rigid-ion Morse (force field) run on cubic BaTiO3 (Pm-3m), -1% biaxial strain in the (001) plane (remark: without LO-TO splitting) finished: highest zone-center phonon = 655 cm-1 [experiment: unstrained BaTiO3 (tetragonal perovskite, P4mm): highest zone-centre phonon 520 cm⁻¹ (powder, 300 K, Raman spectroscopy)]
PBE run on CuAu-I ordered In0.5Ga0.5As (remark: doubtful: the run may have ended in a false, metastable or unconverged electronic or spin state) finished: longitudinal speed of sound in a polycrystal = 4.205 km/s, transverse speed of sound in a polycrystal = 2.355 km/s, elastic Debye temperature = 261.3 K
PBEsol run on LiBiSn2O6 (R3), at 8 GPa finished: lattice constant a = 5.480 Å, lattice constant c = 13.69 Å, density = 7.686 g/cm³, mean distance to the nearest neighbour = 2.066 Å, shortest distance from O to its first shell of neighbours = 2.009 Å, longest distance from O to its first shell of neighbours = 2.409 Å
PBE run on ordered GaTe0.5Se0.5, atomically thin sheet finished: lowest optical phonon at the zone centre (negative if imaginary) = 48.13 cm⁻¹
revPBE run on orthorhombic magnesium silicon nitride finished: volume = 11.0 Å³/atom
PBEsol run on hexagonal TaW2N3 (P-6m2), uniaxial strain ε = +2% along [0001] finished: volume = 10.4 Å³/atom
PBE run on cubic CsSe2O6 (Fd-3m) finished: density of states within about 0.4 eV of the Fermi level = 0.083 states/eV per atom, shear modulus (Hill average) = 81.79 GPa, Young's modulus (Hill average) = 196.3 GPa, Poisson's ratio (Hill average) = 0.200, longitudinal speed of sound in a polycrystal = 6.468 km/s, transverse speed of sound in a polycrystal = 3.960 km/s
CHGNet 0.3.0 (machine-learned potential) run on monoclinic Mo2O3S3 (C2/m) (remark: doubtful: it relaxed to a cell whose proportions differ from the given one's by over 8%) finished: volume = 20.7 Å³/atom
rev-vdW-DF2 run on WTiSeTe3 (P3m1), at 1 GPa finished: volume = 24.3 Å³/atom
PBEsol run on tetragonal ZrPbS (P4/nmm) finished: density of states at the Fermi level = 0.372 states/eV per atom
rev-vdW-DF2 run on Ge3BiGaTe6 (R3m), -1.2% biaxial strain in the (0001) plane finished: lattice constant a = 4.145 Å, lattice constant c = 63.33 Å, density = 6.672 g/cm³, mean distance to the nearest neighbour = 2.883 Å, shortest distance from Ge to its first shell of neighbours = 2.809 Å, longest distance from Ge to its first shell of neighbours = 3.185 Å
MEAM (force field) run on tetragonal FeCoNi (I4mm) (remark: without LO-TO splitting) finished: highest zone-center phonon = 279 cm-1
r2SCAN run on cubic LaPbAlHfO6 (F-43m) (remark: doubtful) finished: electron effective mass = 0.85 m_e
r²SCAN+D3(BJ) run on PtBi2 (P31m) finished: volume = 25.9 Å³/atom [experiment: PtBi2 (Pa-3): volume 25.08 Å³/atom (diffraction)]
PET-OMAD-S+D3(BJ) (machine-learned potential) run on trigonal ordered MoSe1.5Te0.5 (P3m1), (0001)-plane biaxial strain: -1.2% finished: energy relative to the unstrained cell = 3.830 meV/atom, mean in-plane stress, positive in tension = -2.660 GPa
GW (G0W0@PBE) run on cubic perovskite KMgF3 (Pm-3m), +1.2% biaxial strain in the (001) plane finished: computed smallest direct gap = 11.26 eV